SevenNet-0+D3(BJ) (machine-learned potential) predicts that monoclinic CHN$_5$O$_3$ in Cc has a volume of 11.6 Å³ per atom. In the lab, it shows a volume of 11.22 Å³/atom (173 K, diffraction).
DFT-r2SCAN gives trigonal Zr$_2$CuAsP in P3m1 (5 GPa) a volume of 16.7 Å³ per atom.
HISS gives orthorhombic CaCuO$_2$ in Cmmm (+3% biaxial (010) strain at constant perpendicular cell length) an E$_{strain}$ of 19.99 meV per atom and a mean in-plane stress σ$_∥$ (positive = tensile) of 8.613 GPa.
r2SCAN+SOC predicts that monoclinic AgZnBi in C2/m (biaxially strained by +1.2% in the (010) plane) has a theoretical E$_g$ of 0.00 eV.
DFT-PBEsol predicts that hexagonal CaLa$_2$Ag$_6$ in P6/mmm (-1.6% uniaxial strain parallel to [11$\bar{2}$0]) has a volume of 23.1 Å³ per atom.
DFT-HSE06 gives tetragonal ordered AlAs$_{0.25}$Sb$_{0.75}$ in I$\bar{4}$2m a theoretical minimum direct energy gap of 1.675 eV and a hole effective mass m$_h$* harmonically averaged over directions of 0.210 m_e.
HSEsol gives tetragonal Mg$_2$HfPb in P4/mmm (remark: without LO-TO splitting) a highest Γ-point phonon frequency of 270 1/cm.
DFT-r2SCAN gives Lu2Zr2S7 in Fd-3m a modulus of rigidity (Hill average) of 29.03 GPa, a Hill-averaged Young's modulus of 78.21 GPa, an elastic constant C$_{11}$ of 149.2 GPa, an elastic constant C$_{12}$ of 53.25 GPa and an elastic constant C$_{44}$ of 20.48 GPa.
MACE-MPA-0 (machine-learned potential) gives trigonal TiNiB in P$\bar{3}$m1 a volume of 11.1 Å³ per atom.
DFT-PBEsol gives tetragonal MnNi$_5$Al$_4$ in P4/mmm a ΔE$_f$ of -0.54 eV/atom.
vdW-DF3-opt2 predicts that trigonal Hf$_2$ZrS$_4$Te$_2$ in P$\bar{3}$m1 has an average DOS within approximately ±0.2 eV of the Fermi level of 0.259 states/eV per atom.
OFR2 predicts that VIrSi in P-62m has an average DOS within approximately ±0.2 eV of the Fermi level of 0.738 states/eV per atom, a spin polarization around the Fermi energy of 45.26 % and a maximum spin magnetic moment on a single atom of 1.382 Bohr magnetons.
PBEsol+D3(BJ) predicts that orthorhombic indium(II) sulfide in Pnnm (+0.5% uniaxial strain parallel to [001]) has a m$_e$* of 0.44 m_e. Experimentally, unstrained InS (orthorhombic, Pnnm) has an electron mass of 0.4 m_e.
DFT-PBEsol gives tetragonal Zr$_3$Te$_2$ in I4/mmm a theoretical E$_g$ of 0.00 eV.
MACE-MPA-0 (machine-learned potential) predicts that monoclinic Y$_6$CP$_2$S$_3$ in C2/m (remark: without LO-TO splitting) has a highest Γ-point phonon frequency of 387 1/cm.
r2SCAN+rVV10 gives monoclinic ZrNbSe$_4$ in P2/m (+1.5% uniaxial strain parallel to [001]) a longest Zr–neighbour distance in the first coordination sphere of 2.694 Å and a ⟨ε$_⊥$⟩ of -0.289 %.